Crystal, Space group, System, Functional, Volume [Å³ per atom], experiment
Mg-Cd-Cu-Sn compound MgCdCu₃Sn, No. 186, -, MS0, 15.9, -
CsZnAs3O6, R3, -, MACE-MPA-0 (machine-learned potential), 21.0, -
Fe-Co-Zn compound FeCo₃Zn₄, No. 123, +1.5% (001) biaxial strain, r2SCAN meta-GGA, 12.4, -
CBrF₃, No. 36, -, SevenNet-l3i5+D3(BJ) (machine-learned potential), 18.3, "CBrF3 (P21/c): volume = 17.63 Å³/atom (2 K, diffraction)"
Sr-Au-Zn compound SrAu₅Zn, No. 119, external pressure of 5 GPa, DFT (PBEsol), 18.3, -
moissanite-6H (SiC), -, initial space group P63mc, MACE-MPA-0 (machine-learned potential), 10.6, "volume = 10.36 Å³/atom (6-layer polytype, diffraction)"
C6H8N2O2, P21/c, at 0.5 GPa, rVV10, 8.2, "C6H8N2O2 (P21/c) at ambient pressure: volume = 9.13 Å³/atom (100 K, diffraction)"
In8Al2P8BiSb, Pm, -2% biaxial strain in the (010) plane, DFT (PBEsol), 25.8, -
In3Ga2As3Sb2, I-4m2, -0.8% uniaxial strain along [100], PET-MAD-S 1.6 (machine-learned potential), 28.5, -
tantalum selenide (Ta₂Se₅), No. 59, -1% (001) biaxial strain, HSE06+D3, 32.8, -
chalcopyrite AgAlS₂, No. 122, -, DFT (PBEsol), 20.7, volume = 20.80 Å³/atom (diffraction)
Ti-Nb compound Ti₄Nb₅, No. 164, -, PET-MAD-S 1.6 (machine-learned potential), 17.6, -